Simulation summary

Ag2CuPTe4 in I-4
functional: HSEsol
average volume per atom: 27.8 Å³ per atom

TlBS<sub>2</sub> in #166
functional: r2SCAN+rVV10
average volume per atom: 20.5 Å³ per atom
measured: volume 20.49 Å³/atom (diffraction)

NaLiMgGe (sodium lithium magnesium germanide) in #216
functional: r2SCAN+rVV10
average volume per atom: 18.3 Å³ per atom

α-B<sub>6</sub>O
functional: DFT (r2SCAN)
average volume per atom: 7.3 Å³ per atom
measured: volume 7.37 Å³/atom (diffraction)

intermetallic Mn<sub>2</sub>FeAl<sub>3</sub> in #12, spin-unpolarized
functional: DFT (r2SCAN)
average volume per atom: 12.1 Å³ per atom

Ruddlesden-Popper Ba<sub>2</sub>SnO<sub>4</sub> in #139
functional: DFT (r2SCAN)
average volume per atom: 16.5 Å³ per atom
measured: volume 16.17 Å³/atom (diffraction)

Lu<sub>2</sub>ZnN (lutetium zinc nitride) in #63
functional: DFT (r2SCAN)
average volume per atom: 17.2 Å³ per atom

NaCl-type SnTe
functional: DFT (r2SCAN)
average volume per atom: 32.3 Å³ per atom
measured: volume 31.11 Å³/atom (diffraction)

ZnAl<sub>2</sub>Te<sub>4</sub> (zinc aluminum telluride) in #82
functional: hybrid DFT (HSE06)
average volume per atom: 31.1 Å³ per atom

Zr<sub>3</sub>InH<sub>2</sub> (zirconium indium hydride) in #40
functional: DFT (r2SCAN)
average volume per atom: 16.1 Å³ per atom

YZnSn in P63/mmc
functional: rev-vdW-DF2
average volume per atom: 22.9 Å³ per atom

RbMoBr<sub>6</sub> (rubidium molybdenum bromide) in #166
functional: r2SCAN+U+rVV10
average volume per atom: 31.7 Å³ per atom